r2SCAN+U+rVV10 run on TlCu5O3 [P-3m1] finished: calculated band gap = 1.38 eV
PBEsol run on Ba2Sc8Ir5Al3 intermetallic [I4/mmm, No. 139] finished: density = 7.31 g/cm³, energy above competing phases = 134 meV/atom, states at Fermi level = 0.71 per eV per atom
r2SCAN run on Ba2LaTaO6 (barium lanthanum tantalum oxide) [P21/c, No. 14] finished: electron self-trapping energy = 0.14 eV, depth of the self-trapped electron's level = 0.79 eV, depth of the level of an electron self-trapped on Ta = 0.79 eV
revTPSS run on TiRu3Al2 intermetallic [P-3m1, No. 164] finished: magnetic moment = 0.00 μB/atom
r2SCAN run on strontium metatantalate [I4/mmm, No. 139], (0 0 1) surface (remark: may be polar) finished: surface energy = 1.41 J/m2
r2SCAN+rVV10 run on Sr2CaF6 (strontium calcium fluoride) [P3112, No. 151] finished: density = 4.04 g/cm³, energy above competing phases = 12 meV/atom, cohesive energy = 5.54 eV/atom
r2SCAN+rVV10 run on Sn9Nb5Se19 (tin niobium selenide) [Amm2, No. 38], spin-paired calculation finished: volume = 24.1 Å³/atom
r2SCAN+rVV10 run on CaCsGeTe3 [P-31m, No. 162] finished: shear modulus = 11 GPa, Young's modulus = 29 GPa
DD-RSH-CAM with spin-orbit coupling run on GeLi2PbS3 [R3m, No. 160] finished: calculated excess of the least direct gap over the band gap by DD-RSH-CAM = 0.00 eV
HSE06 run on Ac2S7Si2 [P41212, No. 92] finished: calculated band gap = 2.86 eV
HSE06 run on Cd2Sn3O8 (cadmium tin oxide) [P4332, No. 212] finished: magnetic moment = 0.00 μB/atom
r2SCAN run on MgPt intermetallic [P4/mmm, No. 123] finished: shear modulus = 67 GPa, Young's modulus = 172 GPa
derived from HSE06, and from the study of self-trapping (r2SCAN, with the carrier's self-interaction removed), with any spin-orbit correction run on CdF2 [P42/mnm] finished: calculated band gap, with any spin-orbit shift, less the depth of the self-trapped hole's level = 3.15 eV
r2SCAN run on SrRh2Ge2 (strontium rhodium germanide) [I4/mmm, No. 139] finished: shear modulus = 60 GPa, Young's modulus = 147 GPa
HSE06 run on SrTi2O5 (strontium titanium oxide) [Cmcm, No. 63] finished: volume = 16.0 Å³/atom [measured: SrTi2O5 (Cmm2): volume 24.65 Å³/atom (diffraction)]
r2SCAN run on Hf5NbC5 (hafnium niobium carbide) [C2/m, No. 12] finished: density = 11.87 g/cm³, energy above competing phases = 75 meV/atom, cohesive energy = 7.86 eV/atom, states at Fermi level = 0.26 per eV per atom